Computed values

Q: What does r²SCAN give for Nb3Hf5 (Pm) (pressure: 20 GPa)?
A: The density of states within about 0.2 eV of the Fermi energy is 0.950 states/eV per atom.

Task: estimate the PBE+D3(BJ) result for PtSTe (P-6m2).
Answer: density of states within about 0.2 eV of the Fermi energy 0.562 states/eV per atom

Task: estimate the GGA-PBE result for Zn2Ni2SbAs (P4mm) (uniaxial strain ∥ [001]: -1.5%).
Answer: density of states within about 0.2 eV of the Fermi energy 0.398 states/eV per atom

Task: estimate the CHGNet 0.3.0 (machine-learned potential) result for Al2GaSb2As (Imm2) (+1% isotropic strain within the (001) plane).
Answer: E(ε) − E(0) 0.453 meV/atom and average in-plane stress (σxx + σyy)/2 (tensile > 0) 0.250 GPa

Task: estimate the GGA-PBEsol result for FeCu5Se6 (P3m1) (+3% (0001) biaxial strain, out-of-plane dimension fixed).
Answer: net magnetic moment μ 0.23 Bohr magnetons per atom

Task: estimate the GGA-PBE result for WTiO5 (Amm2) (-1.2% isotropic strain within the (010) plane).
Answer: lattice parameter a 3.742 angstrom, lattice parameter b 3.849 angstrom, c-axis length 12.69 angstrom, theoretical density 5.664 g/cm3, ⟨dNN⟩ 1.887 angstrom and shortest W nearest-neighbour distance 1.825 angstrom

Q: What does r²SCAN give for Se (selenium) (C2/m)?
A: The mean atomic volume is 22.9 Å³/atom.
Measurements on Se (P21/c) find a volume of 30.13 Å³/atom (diffraction).

Q: What does PET-OMat-S (machine-learned potential) give for cubic double perovskite TaBiBa2O6 (uniaxial strain ∥ [001]: +1%)?
A: The E(ε) − E(0) is 1.070 meV/atom and the tension-positive uniaxial stress is 2.055 GPa.

Q: What does GGA-PBEsol give for O3-ScNaO2 (+3% (0001) biaxial strain, out-of-plane dimension fixed)?
A: The ⟨dNN⟩ is 2.241 angstrom, the shortest O nearest-neighbour distance is 2.161 angstrom and the longest O–neighbour distance in the first coordination sphere is 2.161 angstrom.

Q: What does GGA-PBE give for CuAgYBaO5 (P4mm) (+0.5% isotropic strain within the (001) plane) (remark: doubtful)?
A: The density of states within about 0.2 eV of the Fermi energy is 0.432 states/eV per atom.

Q: What does GGA-PBE give for InAuGd (P-62m) (applied [11-20]–[0001] shear of +3%)?
A: The net magnetic moment μ is 2.38 Bohr magnetons per atom.

Task: estimate the PBE+U result for CrCo5O8 (R-3m).
Answer: calculated gap between occupied and unoccupied bands at the sampled k-points (may overestimate the band gap, reported as 0 below 0.1 eV) 1.93 eV